Within MACE-MPA-0 (machine-learned potential), hexagonal Ag2O in P-3m1 is found to have a mean atomic volume of 15 A^3/atom. In experiments on Ag2O (Pn-3m), the volume is 17.98 Å³/atom (diffraction).

Within r2SCAN+D3(BJ), monoclinic Ga2In5AlTe3Se5 in Pm is found to have a mean atomic volume of 30 A^3/atom.